How well do first-principles methods describe TlHg3 (Pm-3m)?

Lattice constant a
- calculated, r²SCAN: 4.793 Å
- expt.: 4.624 Å (diffraction)
- expt.: 4.66 Å (L1_2)

Volume
- calculated, r²SCAN: 27.31 Å³/atom
- calculated, PET-OMat-S (machine-learned potential): 29.4 Å³/atom
- calculated, GGA-PBEsol: 25.15 Å³/atom
- expt.: 24.72 Å³/atom (diffraction)